crystal; space group; system; method; remark; theoretical energy band gap [eV]; observed
NaLuP2O6; R3, no. 146; -; HSE06; -; 2.70; -
B3Al4P3As4; R3m; -; PBEsol; -; 0.39; -
Lu6As2PSb3; C2/m, no. 12; on the lattice of La6As2PSb3; PBEsol; -; 0.00; -
Zr2Al; P-62m, no. 189; -; r2SCAN; -; 0.00; Zr2Al (phase not stated): band gap 0 eV (metallic, no gap)
CuGaSe2; P3m1, no. 156; -; HSE06; -; 0.00; CuGaSe2 (chalcopyrite, I-42d): band gap 1.63 eV (298 K)
SrCu2SiS3Se; P1, no. 1; -; M08-HX; -; 4.94; -
CuAgCdGeS2Te2; C2; on the lattice of CuAgCdSiS2Te2; PBEsol; -; 0.00; -
AuYO2; P6_3/mmc, no. 194; -; HSE06; -; 1.04; -
TeAsCl; P63mc; -2.4% uniaxial strain along [1-100]; DD-RSH-CAM; -; 1.81; -
ScAg3As2O8; C2/m; -; LDA; -; 0.87; -
C2F6O3; P-1, no. 2; at 3 GPa; DD-RSH-CAM; -; 12.66; -
ordered MoSi0.5Ge0.5; Pmmm, no. 47; -; vdW-DF-cx; -; 0.00; -
rocksalt InN; Fm-3m, no. 225; +1.5% uniaxial strain along [110]; HSE06; -; 0.94; unstrained InN (P63mc): band gap 0.7 eV (photoluminescence)
ZrMoAl6; P4/mmm; -; HISS; -; 0.00; -
Cd2HgSTe2; P3m1, no. 156; -; HISS; -; 0.72; -
MgPbSSe; P4/mmm, no. 123; -; HSE06; -; 0.00; -
ScInW2N6; Pm, no. 6; -; HSEsol; -; 2.40; -
chalcopyrite CuAlS2; -; +1% uniaxial strain along [001]; r2SCAN; -; 2.29; unstrained CuAlS2 (chalcopyrite, I-42d): band gap 3.5 eV
CaAg4P2; R-3m, no. 166; -; LDA; -; 0.00; -
VAu4; I4/m, no. 87; -; HSE06; not the ground state; 0.00; -
In2AlP3; Cm, no. 8; -; r2SCAN; -; 0.00; -
CsZnBiF6; P312, no. 149; -0.5% biaxial strain in the (10-10) plane; r2SCAN; -; 4.97; -
GePSe; P-1, no. 2; -; rVV10; doubtful: the gap is so narrow that the bands may be crossed or inverted; 0.10; -
ordered MgS0.2Te0.8; I-4, no. 82; -; HSE06; -; 3.25; -